Computed values

Q: What does r2SCAN meta-GGA give for orthorhombic Sb2Se3 (Pnma)?
A: The median optical excitation energy is 2.902 eV.

Task: estimate the mBEEF result for ordered Mg0.4Cd0.6Se (I-4m2).
Answer: average volume per atom 28.0 Å³ per atom

Q: What does HSE06 hybrid DFT give for Fe3Se (Cmcm)?
A: The magnetization M is 2.43 μB per atom.

Q: What does MACE-MPA-0 (machine-learned potential) give for FePdNi2N (P4/mmm)?
A: The average volume per atom is 11.0 Å³ per atom.

Task: estimate the r2SCAN meta-GGA result for Ti3Mo13 (Amm2).
Answer: average volume per atom 15.6 Å³ per atom

Q: What does TASK give for Hg3GeO4 (P1)?
A: The effective mass of electrons is 0.62 m_e.

Task: estimate the r2SCAN meta-GGA result for ordered In0.25Al0.75P (Amm2).
Answer: average volume per atom 21.7 Å³ per atom

Task: estimate the DFT (PBEsol) result for La4NiPt3Sn2 (Cm) (under biaxial strain of +2% in the (010) plane).
Answer: reflectivity at 589 nm 52.48 %, RI at 589 nm 3.032, 589 nm extinction coefficient 3.043, RI at 193 nm 1.153 and 193 nm extinction coefficient 2.137

Task: estimate the r2SCAN+D3(BJ) result for C10H6N4O4 (Fmmm) (at 0.5 GPa) (remark: without LO-TO splitting).
Answer: highest phonon wavenumber at q = 0 (without LO–TO splitting) 3217 cm^-1

In experiments on Ga2Te5 (I4/m), the smallest direct gap is 1.36 eV (film, optical absorption corrected for scattering).
Q: What does DFT (PBEsol) give for Ga2Te5 (I4/m) (+1.12% shear strain between [001] and [100])?
A: The calculated direct gap Eg,dir is 0.728 eV.

Q: What does HSE03 give for Nb3Ru4In (R-3m)?
A: The bulk elastic modulus is 239 GPa.

Q: What does DFT (PBEsol) give for Zr2PdNi3In2 (P-4m2)?
A: The D(E) averaged from about 0.2 eV below to about 0.2 eV above EF is 0.747 states/eV per atom, the G_Hill is 51.47 GPa, the VRH-averaged elastic modulus E is 139.2 GPa, the c11 is 236.9 GPa, the c12 is 95.96 GPa and the c13 is 136.2 GPa.